{"formula": "RuOI₂", "sg": "Immm", "xc": "rVV10", "remark": "without LO-TO splitting", "highest phonon wavenumber at q = 0 (without LO–TO splitting) [cm-1]": 686}
{"formula": "antiperovskite Sr₃SnO", "case": "+0.8% uniaxial strain along [001]", "xc": "optPBE-vdW", "remark": "without LO-TO splitting", "highest phonon wavenumber at q = 0 (without LO–TO splitting) [cm-1]": 250}
{"formula": "Ti₂Ag", "sg": "I4/mmm", "case": "-1% uniaxial strain along [001]", "xc": "SevenNet-l3i5 (machine-learned potential)", "remark": "without LO-TO splitting", "highest phonon wavenumber at q = 0 (without LO–TO splitting) [cm-1]": 273}
{"formula": "CaLaPdCu", "sg": "F-43m", "xc": "r2SCAN", "remark": "without LO-TO splitting", "highest phonon wavenumber at q = 0 (without LO–TO splitting) [cm-1]": 180}
{"formula": "Cs₂MgH₄", "sg": "I4/mmm", "case": "-1.6% uniaxial strain along [100]", "xc": "HSE06", "remark": "without LO-TO splitting", "highest phonon wavenumber at q = 0 (without LO–TO splitting) [cm-1]": 1032}
{"formula": "MgZnRh₂N₂", "sg": "P4/mmm", "xc": "PBEsol", "remark": "without LO-TO splitting", "highest phonon wavenumber at q = 0 (without LO–TO splitting) [cm-1]": 748}
{"formula": "MgAlGaSnAs₄", "sg": "I-4", "case": "at 1 GPa", "xc": "r2SCAN", "remark": "without LO-TO splitting", "highest phonon wavenumber at q = 0 (without LO–TO splitting) [cm-1]": 341}
{"formula": "HfPt3Zr4N2", "sg": "Fmmm", "xc": "MACE-MPA-0 (machine-learned potential)", "remark": "doubtful: it relaxed to a cell whose proportions differ from the given one's by over 8%; without LO-TO splitting", "highest phonon wavenumber at q = 0 (without LO–TO splitting) [cm-1]": 539}
{"formula": "H₂GaBr₅", "sg": "P1", "xc": "rVV10", "remark": "without LO-TO splitting", "highest phonon wavenumber at q = 0 (without LO–TO splitting) [cm-1]": 2234}
{"formula": "TlSbTeO6", "sg": "P312", "case": "+2% biaxial strain in the (0001) plane, other dimensions held", "xc": "PBEsol", "remark": "without LO-TO splitting", "highest phonon wavenumber at q = 0 (without LO–TO splitting) [cm-1]": 625}
{"formula": "Zr₂PdAl₃", "sg": "R-3m", "xc": "MACE-MPA-0 (machine-learned potential)", "remark": "without LO-TO splitting", "highest phonon wavenumber at q = 0 (without LO–TO splitting) [cm-1]": 356}
{"formula": "NiAu₂Zn₃", "sg": "P4/mmm", "xc": "SevenNet-0 (machine-learned potential)", "remark": "without LO-TO splitting", "highest phonon wavenumber at q = 0 (without LO–TO splitting) [cm-1]": 158}
{"formula": "HfWZr₂C₄", "sg": "Pmmm", "xc": "PBEsol", "remark": "without LO-TO splitting", "highest phonon wavenumber at q = 0 (without LO–TO splitting) [cm-1]": 676}
{"formula": "La₂Si₂O₇", "sg": "C2/m", "xc": "r2SCAN+D3(BJ)-ATM", "remark": "without LO-TO splitting", "highest phonon wavenumber at q = 0 (without LO–TO splitting) [cm-1]": 1025}
{"formula": "RbBeCl₃", "sg": "Cmc2₁", "case": "+2.4% uniaxial strain along [001]", "xc": "PBEsol", "remark": "without LO-TO splitting", "highest phonon wavenumber at q = 0 (without LO–TO splitting) [cm-1]": 629}
{"formula": "ZnGeN₂", "sg": "P6₃/mmc", "xc": "HSE06", "remark": "without LO-TO splitting", "highest phonon wavenumber at q = 0 (without LO–TO splitting) [cm-1]": 1022, "lab value": "ZnGeN2 (Pna21): highest zone-centre phonon 785.9 cm⁻¹ (single crystal, polarized micro-Raman)"}